Calculated properties

Cd3SSe2 [Cm], -1.5% uniaxial strain along [001] by PBEsol => volume 26.9 Å³/atom
SnCs$_{2}$I$_{6}$ double perovskite, -1% biaxial strain in the (001) plane by WC => volume 40.6 Å³/atom; vs lab value: unstrained SnCs2I6 (Fm-3m): volume 43.67 Å³/atom (293 K, diffraction)
NaScCrO4 [P21] by PBE+U => volume 11.1 Å³/atom
CoPd2NiGe4 [Pm], at 9 GPa by LDA => volume 13.4 Å³/atom
BaSr2Ti3O9 [P4/mmm], +1.6% biaxial strain in the (001) plane by r2SCAN => volume 12.5 Å³/atom
YAg3B [Pm-3m] by SCAN => volume 17.5 Å³/atom
NbSn2S6 [P-3m1] by PBE+D3(BJ) => volume 21.0 Å³/atom
RhTbSi$_{3}$ [I4mm], +1.5% biaxial strain in the (001) plane by PBE => volume 17.4 Å³/atom
WNb$_{3}$HfC$_{5}$ [R3m] by PBEsol => volume 11.1 Å³/atom
Co$_{2}$Rh$_{3}$La$_{8}$C$_{12}$ [C2/m] by PBE => volume 16.8 Å³/atom
TaW$_{3}$S$_{4}$Se$_{4}$ [P3m1], +0.8% biaxial strain in the (0001) plane by PBE+D3(BJ) => volume 19.2 Å³/atom
Al4SnO8 [C2/m], +1.5% biaxial strain in the (001) plane by rigid-ion Morse (force field) => volume 10.4 Å³/atom
Cr$_{4}$GaCuS$_{8}$ [F$\bar{4}$3m] by MACE-MPA-0 (machine-learned potential) => volume 17.8 Å³/atom
CaF$_{2}$ [Fm$\bar{3}$m] by r2SCAN+rVV10 => volume 13.3 Å³/atom; vs lab value: volume 13.58 Å³/atom (diffraction)
CSi2O6 [C222] by PBEsol => volume 11.6 Å³/atom
Ba2CaCr10Cd [Immm] by PBE => volume 21.4 Å³/atom
SiO$_{2}$ [Ama2], -2% biaxial strain in the (100) plane by MACE-MPA-0 (machine-learned potential) => volume 15.3 Å³/atom; vs lab value: unstrained SiO2 (P3121): volume 12.58 Å³/atom (diffraction)
SnCu$_{3}$ [P$\bar{6}$m2] by PBEsol => volume 15.1 Å³/atom; vs lab value: SnCu3 (Cmcm): volume 14.29 Å³/atom (293 K, diffraction)
VHfSiGe [Pmm2], +3.6% biaxial strain in the (001) plane by PET-MAD-S 1.6 (machine-learned potential) (remark: doubtful: it relaxed to a cell whose proportions differ from the given one's by over 8%) => volume 16.5 Å³/atom
NiPdGe [P6$_{3}$/mmc] by PET-OMat-S (machine-learned potential) => volume 13.8 Å³/atom
ordered In$_{0.75}$Al$_{0.25}$P$_{0.5}$Sb$_{0.5}$ [R3m], -1% uniaxial strain along [11-20] by PBE => volume 29.8 Å³/atom
WZ GaAs by PBEsol => volume 23.0 Å³/atom; vs lab value: GaAs (F-43m): volume 22.59 Å³/atom (diffraction)
Fe6Co5Ni [Cmmm], +2% biaxial strain in the (100) plane by PBE => volume 11.7 Å³/atom
SnZnO$_{2}$ [Pmm2], at 2 GPa by PET-MAD-S 1.6+D3(BJ) (machine-learned potential) => volume 15.1 Å³/atom
FeCoBaAs$_{2}$ [I$\bar{4}$m2], -2% biaxial strain in the (001) plane by MACE-MPA-0 (machine-learned potential) => volume 19.5 Å³/atom
Ge2PbC3 [P3m1], -2.25% uniaxial strain along [0001] by MACE-MPA-0 (machine-learned potential) (remark: doubtful: it relaxed to a cell whose proportions differ from the given one's by over 8%) => volume 14.7 Å³/atom
ZnSe [P3m1] by r2SCAN => volume 22.7 Å³/atom; vs lab value: ZnSe (F-43m): volume 22.76 Å³/atom (diffraction)
ordered W$_{0.25}$Mo$_{0.75}$S$_{2}$ [Imm2], -2.25% biaxial strain in the (010) plane by GFN1-xTB (tight binding) (remark: doubtful: it relaxed to a cell whose proportions differ from the given one's by over 8%) => volume 16.9 Å³/atom
Cu$_{7}$InO$_{4}$ [C2/m], -3% biaxial strain in the (100) plane by MACE-MPA-0 (machine-learned potential) => volume 14.2 Å³/atom
ordered Sc$_{0.25}$Ga$_{0.25}$Al$_{0.5}$N [Pm], +1.6% biaxial strain in the (001) plane by PBE => volume 12.1 Å³/atom
SnGe3S4 [Pm] by rev-vdW-DF2 => volume 21.9 Å³/atom
WTiO$_{5}$ [Amm2], -1.6% uniaxial strain along [010] by LDA => volume 12.6 Å³/atom